DFT results

Q: What does r2SCAN give for Hf<sub>5</sub>Ge<sub>3</sub> (P6<sub>3</sub>/mcm, #193)?
A: The volume is 19.0 Å^3/atom.

Task: estimate the r²SCAN+rVV10 result for CaMnSe<sub>2</sub> (P3m1, #156).
Answer: volume 25.8 Å^3/atom

Q: What does r²SCAN+rVV10 give for Mg<sub>2</sub>ZnP<sub>2</sub> (P3m1, #156)?
A: The volume is 18.1 Å^3/atom.

Q: What does r²SCAN+rVV10 give for NaGeSbTe<sub>3</sub> (P3m1, #156)?
A: The volume is 29.6 Å^3/atom.

Q: What does r2SCAN give for Nb3Be2 (P4/mbm)?
A: The volume is 14.2 Å^3/atom.

Task: estimate the r2SCAN result for wurtzite ZnTe (P6<sub>3</sub>mc, #186).
Answer: volume 28.6 Å^3/atom
As measured, it has a volume of 27.59 Å³/atom (diffraction).

Q: What does r²SCAN+rVV10 give for D019 Mg<sub>3</sub>Cd?
A: The volume is 21.1 Å^3/atom.

Task: estimate the r²SCAN+U result for AuCrO<sub>4</sub> (P-1, #2).
Answer: volume 11.5 Å^3/atom

Task: estimate the r2SCAN result for Fe<sub>13</sub>Rh<sub>3</sub> (P4/mmm, #123).
Answer: volume 12.4 Å^3/atom

Q: What does r2SCAN give for chalcopyrite ZnSnAs2 (I-42d)?
A: The volume is 25.3 Å^3/atom.
Measurements on it find a volume of 25.04 Å³/atom (diffraction).

Task: estimate the r2SCAN result for Ni<sub>2</sub>HfGa (Fm-3m, #225).
Answer: volume 13.6 Å^3/atom
When it is measured, the volume is 13.81 Å³/atom (diffraction).

Q: What does r²SCAN+U give for orthorhombic TbMnO<sub>3</sub>?
A: The volume is 11.4 Å^3/atom.
In experiments on it, the volume is 11.49 Å³/atom (diffraction).

Q: What does r2SCAN give for Th6Mn23-type Lu<sub>6</sub>Fe<sub>23</sub>?
A: The volume is 14.7 Å^3/atom.

Task: estimate the HSE06 result for CdAsP (I212121).
Answer: volume 23.9 Å^3/atom

Task: estimate the r2SCAN result for InAsO<sub>3</sub> (Pnma, #62).
Answer: volume 12.5 Å^3/atom

Task: estimate the r2SCAN result for LuNi<sub>4</sub>As<sub>2</sub> (P4<sub>2</sub>/mnm, #136).
Answer: volume 13.5 Å^3/atom

Task: estimate the r²SCAN+rVV10 result for C<sub>2</sub>H<sub>9</sub>P<sub>2</sub>O<sub>6</sub>N (P-1, #2).
Answer: volume 8.7 Å^3/atom
As measured, it has a volume of 9.01 Å³/atom (296 K, diffraction).

Task: estimate the r²SCAN+rVV10 result for BaB2S4 (Cc).
Answer: volume 21.0 Å^3/atom
As measured, BaB2S4 (Cc) has a volume of 20.99 Å³/atom (diffraction).

Q: What does r²SCAN+U give for Ca<sub>3</sub>MgMnO<sub>6</sub> (R-3c, #167)?
A: The volume is 11.5 Å^3/atom.

Task: estimate the r²SCAN+U+rVV10 result for NH<sub>4</sub>MgPO<sub>4</sub>·H<sub>2</sub>O (Pc, #7) (without spin polarization).
Answer: volume 8.2 Å^3/atom

Q: What does r2SCAN give for Sc<sub>2</sub>Mn<sub>2</sub>Fe<sub>15</sub> (R-3m, #166)?
A: The volume is 13.4 Å^3/atom.

Q: What does r²SCAN+U give for Co<sub>2</sub>Te<sub>3</sub>O<sub>8</sub> (C2/c, #15)?
A: The volume is 14.7 Å^3/atom.

Task: estimate the r2SCAN result for BeZnGe2As4 (I-4).
Answer: volume 21.2 Å^3/atom

Q: What does r2SCAN give for LaCoSb<sub>3</sub> (Pbcm, #57)?
A: The volume is 24.7 Å^3/atom.